Calculated properties

formula	symmetry	system	functional	remark	result	measured
Ag2MoI4O14	C2/c	-	HSE	-	average volume per atom 15.4 Å³ per atom	volume 14.80 Å³/atom (293 K, diffraction)
Nowotny–Juza LiZnP	-	-	vdW-DF3-opt2	-	average volume per atom 15.5 Å³ per atom	volume 16.08 Å³/atom (diffraction)
β-MnS	F-43m	-	rev-vdW-DF2	-	computed E_gap 0.93 eV	-
Tl6SeI4	P4/mnc	on the r2SCAN+rVV10 structure	evGW0	-	computed E_gap 2.57 eV	band gap 1.86 eV (tetragonal, direct)
wulfenite (PbMoO4)	I41/a	-	SCAN	-	unit cell dimension a 5.442 Å; lattice parameter c 12.014 Å	a = 5.435, c = 12.11 Å (wulfenite)
L10 PtHg	-	-	r2SCAN+D3	-	unit cell dimension a 2.984 Å; lattice parameter c 3.884 Å	a = 2.971, c = 3.825 Å (diffraction)
Ni2NbAl	Fm-3m	-	r²SCAN	-	average volume per atom 13.2 Å³ per atom	-
rock-salt RbI	Fm-3m	-	AM05	-	average volume per atom 51.7 Å³ per atom	volume 49.21 Å³/atom (diffraction)
ZnWO4	P2/c	-	revPBE+D3	-	aggregate shear modulus 50.1 GPa; Young's modulus of a randomly oriented polycrystal 135 GPa; polycrystalline Poisson's ratio ν 0.342; elastic modulus C11 217 GPa; elastic modulus C12 96.9 GPa; elastic modulus C13 110 GPa	-
orthorhombic Sb2Se3	Pnma	-	revPBE	it relaxed far from the starting structure; without LO-TO splitting	ω_max(Γ) 228 1/cm	highest zone-centre phonon 213 cm⁻¹ (at 300 K, by Raman spectroscopy, on a single crystal)
trigonal Te	-	on the r2SCAN+rVV10 structure	r2SCANh	-	computed E_gap 0.68 eV	band gap 0.33 eV (0 K, direct)
ScRh3	Pm-3m	-	GGA-PBEsol	-	total magnetic moment per atom 0.00 μB per atom	-
Mn3O4	I4_1/amd	-	r2SCAN+D4	-	average volume per atom 11.1 Å³ per atom	volume 11.16 Å³/atom (diffraction)
L21 Rh2MnSn	-	-	GGA-PBE	-	average volume per atom 15.5 Å³ per atom	volume 15.27 Å³/atom (diffraction)
CeTe3	Cmcm	-	revTPSS	-	formation energy from the elements -1.04 eV atom⁻¹	-
Ir2S3	Pbcn	-	vdW-DF3-opt2	-	formation energy from the elements -0.45 eV atom⁻¹	formation enthalpy -56 kcal/mol (298 K)